Simulation summary

## Pt3B2 (R-3c, rhombohedral)
r²SCAN results
resistivity ρ at 300 K: 9.8 μΩ·cm

## ordered YTe0.75Se1.25 (Fmm2, orthorhombic)
r²SCAN results
mean Se–neighbor distance (5 nearest neighbors): 3.043 Å

## RbAg2YCl6 (R-3, rhombohedral)
r²SCAN results
remark: doubtful
mh* (harmonic average over directions): 3.563 mₑ

## PdAlO2 (R-3m, rhombohedral)
rVV10 results
electronic DOS in a window of about ±0.2 eV centered on the Fermi energy: 0.138 states/eV per atom

## GaInP2 (C2/m)
r²SCAN results
mean In–neighbor distance (4 nearest neighbors): 2.589 Å

## GaB3P4 (Cm, monoclinic)
GAM results
average electron effective mass: 0.36 mₑ

## Fr2MoOBr5 (I4mm, tetragonal), constrained to the Fr2MoOCl5 lattice
r²SCAN results
maximum local spin moment: 0.471 Bohr magnetons

## Y4AgAl3 (Pmmm, orthorhombic)
PET-OMAD-S (machine-learned potential) results
atomic volume: 22.9 Å³ per atom

## Fe2Ni (Fd-3m, cubic)
optB86b-vdW results
net spin moment: 1.59 μ_B/atom

## K2ThSnSe4 (P2/m, monoclinic)
GGA-PBEsol results
Debye temperature from elastic wave velocities: 209.8 K

## ordered ZnS0.25Se0.75 (Cm, monoclinic), (001) in-plane biaxial strain of -1.5%
r²SCAN results
εs: 9.1

## y-Y2Si2O7
r²SCAN results
unit-cell parameter a: 5.038 Å
b: 8.074 Å
lattice parameter c: 7.342 Å
volumetric mass density: 4.064 g/cm³
avg. NN distance rNN: 1.725 Å
conventional-cell β: 108.8 degrees
experiment: a = 5.036, b = 8.065, c = 7.327 Å (single crystal, single-crystal X-ray diffraction, on the paper's own axes); Y2Si2O7 (keiviite, monoclinic, thortveitite group, C2/m): density 4.05 g/cm³

## TaNb2AlB8 (P6/mmm, hexagonal)
r²SCAN results
electronic DOS in a window of about ±0.4 eV centered on the Fermi energy: 0.233 states/eV per atom

## TiIrRhAl (I-4m2, tetragonal)
r²SCAN+SOC results
ΔHf: -1.08 eV/atom

## Ti2TaAl3 (Pmmm)
GGA-PBEsol results
lowest zone-centre optic mode frequency (negative when imaginary): 71.90 cm-1
electron-phonon mass enhancement parameter λ: 0.438
electron mean free path λ (300 K): 6.212 nm

## marcasite-type OsSb2
r²SCAN results
B0: 141 GPa